When Hf₃Ni₂Si₃ (space group #63) is calculated with r2SCAN, the atomic volume is 15 A^3/atom. Experimentally, it has a volume of 15.35 Å³/atom (diffraction).
When CoAsP₂ (space group #71) is calculated with r2SCAN, the E_f is -0.4 eV per atom.
When LiTlGe₂O₆ (space group #163) is calculated with r2SCAN, the net spin moment is 0.0 Bohr magnetons per atom.
When Li4AuCl5 (space group P-31m) is calculated with r2SCANh, the atomic volume is 18 A^3/atom.
When La2CuZn5 (space group Amm2) is calculated with PBE, the net spin moment is 0.0 Bohr magnetons per atom.
We ran PBE on lithium iron(III) oxide (LiFeO₂) (space group #115) and found that its highest magnetic moment on any atom is 3.25 μ_B, its μ_0M_s is 0.00 T and its FM stabilisation energy against the most favourable competing order is -589 meV per magnetic atom. Experiment gives LiFeO2 (tetragonal, I41/amd) an ordered moment of 4.5 μB (for Fe, 77 K).
We ran r2SCAN+U on Sr2CoCrO5 (space group Ima2) and found that its atomic volume is 13 A^3/atom.
We ran PBE on La₂AgAl (space group #225) and found that its net spin moment is 0.0 Bohr magnetons per atom.
We ran PBE on ReO3 (space group Pnna) and found that its net spin moment is 0.0 Bohr magnetons per atom.
We ran r2SCAN on YbIr2Si2 (space group I4/mmm) and found that its modulus of rigidity is 107 GPa and its elastic modulus (E) is 266 GPa.
We ran a test of r2SCAN+rVV10's magnetic order (no splitting calculated) on NaAgHgCl₅ (space group #9) and found that its mean AM spin splitting at the HSE06 level is 0.000 eV.
When CsLaS2 (space group R-3m) is calculated with G0W0 with spin-orbit coupling, the theoretical VBM–CBM gap is 3.9 eV.